Within r2SCAN, GaNi8Co7 (No. 65) is found to have a formation energy per atom of -0.02 eV atom⁻¹.
BaAs2O6 (No. 162) was studied in HSE06, where its computed band gap equals 5.46 eV.
Experiment gives SrRu2O6 (P-31m) a band gap of 0.4 eV (single crystal, 10 K, Ru L3 RIXS). SrRu2O6 (P-31m) was studied in r2SCAN, where its computed band gap equals 1.07 eV.
Within r²SCAN+rVV10, a Zn2Pt3Ba(21-31) slab (No. 191) is found to have an E_vac − E_F of 3.68 eV.